Simulation summary

Within r2SCAN meta-GGA, ordered Cs₁.₅Rb₀.₅CdSnTe₄ (P222) is found to have a volume per atom of 39.9 Å³ per atom.

Ta5WAu2 (P-4m2) was studied in PET-OMAD-S (machine-learned potential), where its volume per atom equals 17.1 Å³ per atom.

Na₃AgAu₂C₆ (sodium silver gold carbide) (C2/m) was studied in DFT (PBEsol), where its volume per atom equals 18.0 Å³ per atom.

Within r²SCAN+SOC, YZr₂N₃ (yttrium zirconium nitride) (P3̄m1) is found to have a volume per atom of 12.8 Å³ per atom.

Mn3FeBC3 (Pm) was studied in DFT (PBEsol), where its volume per atom equals 8.2 Å³ per atom.

Na₃Bi intermetallic (P3̄c1) was studied in HSE06 hybrid DFT, where its volume per atom equals 30.8 Å³ per atom.

Within DFT (PBEsol), BaAsP2 (P-1) is found to have a volume per atom of 24.8 Å³ per atom.

Hf₂NbGe₂ (hafnium niobium germanide) (P4/mbm) was studied in DFT (PBEsol), where its volume per atom equals 17.6 Å³ per atom.

ZnCd₃Hg₂S₆ (zinc cadmium mercury sulfide) (P1) was studied in PET-OMat-S (machine-learned potential), where its volume per atom equals 25.3 Å³ per atom.

Nb₅Co intermetallic (Cmmm) was studied in DFT (PBEsol), where its volume per atom equals 16.2 Å³ per atom.

Measurements on InN (P63mc) find a volume of 15.39 Å³/atom (diffraction). rock-salt InN (Fm3̄m) was studied in vdW-DF3-opt2, where its volume per atom equals 12.8 Å³ per atom.

Within DFT (PBEsol), NbMnNiAl intermetallic (F4̄3m) is found to have a volume per atom of 13.0 Å³ per atom.

HfSn₂S₂Se₄ (Cm) was studied in rev-vdW-DF2, where its volume per atom equals 25.1 Å³ per atom.

MgNi2In (P63/mmc) was studied in DFT-LDA, where its volume per atom equals 14.4 Å³ per atom.

Within DFT (PBEsol), TiPtGe₂ (titanium platinum germanide) (Pmc2₁) is found to have a volume per atom of 16.3 Å³ per atom.

Within PET-OMat-S (machine-learned potential), Sn₃Te₂S₂ (P1̄) is found to have a volume per atom of 30.4 Å³ per atom.

Ti₅In₂Bi intermetallic (I4/mmm) was studied in r2SCAN meta-GGA, where its volume per atom equals 18.8 Å³ per atom.

W2S3Se (P21/m) was studied in rev-vdW-DF2, where its volume per atom equals 18.7 Å³ per atom.

Within PET-OMat-S (machine-learned potential), CaGdLi2Pb2 (C2/m) is found to have a volume per atom of 25.8 Å³ per atom.

Within r2SCAN meta-GGA, CaInClBr₂ (Cmcm) is found to have a volume per atom of 31.4 Å³ per atom.

Within r²SCAN+rVV10, Ti₂CrZn intermetallic (P4/mmm) is found to have a volume per atom of 14.5 Å³ per atom.

Within vdW-DF2, CaPd₃Al₂ intermetallic (P6/mmm) is found to have a volume per atom of 19.3 Å³ per atom.

ordered Ge₀.₈Si₀.₂ (I4₁/amd) was studied in MACE-MPA-0 (machine-learned potential), where its volume per atom equals 22.6 Å³ per atom.

Ti₃VMoC₅ (titanium vanadium molybdenum carbide) (Cm) was studied in DFT (PBEsol), where its volume per atom equals 9.7 Å³ per atom.